Simulation summary

* ZrNi4Cu (F-43m, No. 216): HSE12+SOC D(E) averaged from about 0.2 eV below to about 0.2 eV above EF 0.359 states/eV per atom
* V2CSb (P63/mmc, No. 194): DFT-HSE06 ΔEf -0.38 eV atom⁻¹
* GaB2P3 (P3m1, No. 156): DFT-HSE06 (remark: without LO-TO splitting) top zone-centre optical mode 786 cm-1
* RbBeAs (P-6m2, No. 187): DFT-HSE06 average volume per atom 24.4 Å³ per atom
* In2Ga5Sb7 (R3m): MACE-MPA-0 (machine-learned potential) average volume per atom 31.6 Å³ per atom
* stannite CuZn2InS4, +1.6% strain applied along the [110] axis: DFT-r2SCAN calculated band gap 1.16 eV
* gamma-TeO2 (P212121, No. 19), +1.5% shear, axes [010] and [001]: DFT-r2SCAN (remark: without LO-TO splitting) top zone-centre optical mode 812 cm-1; vs observed: unstrained TeO2 (alpha-TeO2 tetragonal, P41212): highest zone-centre phonon 784 cm⁻¹ (single crystal, polarized Raman)
* Te2P2Se (R-3m, No. 166): MACE-MPA-0+D3(BJ) (machine-learned potential) average volume per atom 23.2 Å³ per atom
* LiC2HO2 (P-1): DFT-PBEsol average volume per atom 9.7 Å³ per atom; vs observed: volume 9.79 Å³/atom (120 K, diffraction)
* Rb2SeF4Br2 (I4/mmm): DFT-PBEsol (remark: doubtful) electron band mass 0.55 m_e
* ordered Al0.75Ga0.25Se0.5S0.5 (Pm, No. 6): rVV10 electron band mass 0.43 m_e
* CaMgAgAuGa (C2221, No. 20): PET-OMAD-S (machine-learned potential) (remark: without LO-TO splitting) top zone-centre optical mode 261 cm-1
* Y2BiSbS6 (Pm, No. 6): SevenNet-0 (machine-learned potential) average volume per atom 24.1 Å³ per atom
* NaAlS2 (C2, No. 5): DFT-r2SCAN hole effective mass mh* harmonically averaged over directions 1.941 m_e
* ordered Mg0.8Zn0.2S0.4Se0.2Te0.4 (Cm, No. 8): DFT-PBEsol electron band mass 0.19 m_e
* HfVAl2 (P4/mmm, No. 123): GAM average volume per atom 16.3 Å³ per atom